Calculated properties

SrCa4O5 [C2/m, monoclinic], +0.8% equibiaxial strain in (001) / r²SCAN (remark: without LO-TO splitting) / highest phonon wavenumber at q = 0 (without LO–TO splitting) 475 1/cm
CsK2Rb2F5 [C2/m, monoclinic], -3% uniaxial deformation along [001], cell otherwise fixed / r²SCAN (remark: without LO-TO splitting) / highest phonon wavenumber at q = 0 (without LO–TO splitting) 255 1/cm
Ni6Ga4MgAl [I4/mmm, tetragonal] / MACE-MPA-0 (machine-learned potential) (remark: without LO-TO splitting) / highest phonon wavenumber at q = 0 (without LO–TO splitting) 328 1/cm
CaNiF6 [R-3] / GGA-PBEsol (remark: without LO-TO splitting) / highest phonon wavenumber at q = 0 (without LO–TO splitting) 628 1/cm
B2 RhY [Pm-3m, cubic] / PET-OMAD-S (machine-learned potential) (remark: without LO-TO splitting) / highest phonon wavenumber at q = 0 (without LO–TO splitting) 148 1/cm
WRu2Ni [I4/mmm], on the lattice of WCo2Ni / GGA-PBEsol (remark: without LO-TO splitting) / highest phonon wavenumber at q = 0 (without LO–TO splitting) 294 1/cm
V4ZnSnC2 [P-6m2, hexagonal] / GGA-PBEsol (remark: without LO-TO splitting) / highest phonon wavenumber at q = 0 (without LO–TO splitting) 712 1/cm
Sr2BiBr2 [I4/mmm] / r²SCAN (remark: without LO-TO splitting) / highest phonon wavenumber at q = 0 (without LO–TO splitting) 174 1/cm
SrSnSe2 [R-3m] / PET-OMAD-S (machine-learned potential) (remark: without LO-TO splitting) / highest phonon wavenumber at q = 0 (without LO–TO splitting) 149 1/cm
Ti3MoAl2 [P4/mmm, tetragonal] / GGA-PBEsol (remark: without LO-TO splitting) / highest phonon wavenumber at q = 0 (without LO–TO splitting) 330 1/cm
TaNb2Cr2Mo [Cmmm, orthorhombic], -1.2% equibiaxial strain in (010) / GGA-PBEsol (remark: without LO-TO splitting) / highest phonon wavenumber at q = 0 (without LO–TO splitting) 272 1/cm
CdI2-type vanadium ditelluride, -3% equibiaxial strain in (0001) / r2SCAN+D3(BJ) (remark: without LO-TO splitting) / highest phonon wavenumber at q = 0 (without LO–TO splitting) 280 1/cm
Y2LaGaN [P4/mmm, tetragonal] / GGA-PBEsol (remark: without LO-TO splitting) / highest phonon wavenumber at q = 0 (without LO–TO splitting) 405 1/cm
Ge7C [Amm2] / GGA-PBEsol (remark: without LO-TO splitting) / highest phonon wavenumber at q = 0 (without LO–TO splitting) 525 1/cm
VRh [Cmmm, orthorhombic], +4.5% (100) biaxial strain, out-of-plane dimension fixed / r²SCAN (remark: without LO-TO splitting) / highest phonon wavenumber at q = 0 (without LO–TO splitting) 296 1/cm
InP [I4/m], at 1 GPa / GGA-PBEsol (remark: without LO-TO splitting) / highest phonon wavenumber at q = 0 (without LO–TO splitting) 361 1/cm; vs expt.: InP (zinc blende (B3), F-43m) at ambient pressure: highest zone-centre phonon = 306.9 cm⁻¹ (confocal micro-Raman)